| Formula | Space group | Case | lab value | Functional | Remark | Net moment [μB per atom] |
|---|---|---|---|---|---|---|
| Co4NiVS8 | R3m | under biaxial strain of +2% in the (0001) plane | - | DFT-HSE06 | doubtful | 0.21 |
| TiIrCoAl | F-43m | - | - | r²SCAN+rVV10 | - | 0.25 |
| Zr5CrN6 | C2/m | - | - | DFT-r2SCAN | not the ground state | 0.23 |
| Ir4Mn | C2/m | pressure: 2 GPa | - | DFT-r2SCAN | - | 0.00 |
| Co12Cu3Pd | P-6m2 | - | - | DFT-PBEsol | - | 1.17 |
| YTiH6 | Fm-3m | - | - | SCAN+rVV10 | - | 0.12 |
| Ru4CuRh3Co6 | Pm | - | - | DFT-PBEsol | - | 0.80 |
| V2TiReS8 | Pmm2 | ordered Pmm2 structure with 57% unlike-atom pairs | - | rVV10 | - | 0.10 |
| Sc2MnPt9 | P4/mmm | - | - | DFT-r2SCAN | - | 0.40 |
| Fe2Co3Pt2Ni | Pmm2 | - | - | r²SCAN-L | - | 1.58 |
| HfCrRuAl | F-43m | +2.4% biaxial strain in the (111) plane | - | r²SCANh | - | 0.75 |
| KRuF6 | R-3 | - | - | vdW-DF-cx | - | 0.38 |
| W2VS4Se2 | P3m1 | spins alternating (0001) planes | - | r²SCAN+D3(BJ) | - | 0.00 |
| TaMnIr2 | Pmmm | pressure: 4 GPa | - | DFT-r2SCAN | not the ground state | 0.10 |
| inverse Heusler Mn2CoGe | F-43m | uniaxial strain ε = +2.4% along [110] | unstrained Mn2CoGe (F-43m): saturation moment per atom 0.7475 μB (polycrystal, 5 K, SQUID) | DFT-r2SCAN | - | 1.80 |
| C14H8Fe2N6O4S4 | P-1 | pressure: 2 GPa | - | TM | - | 0.05 |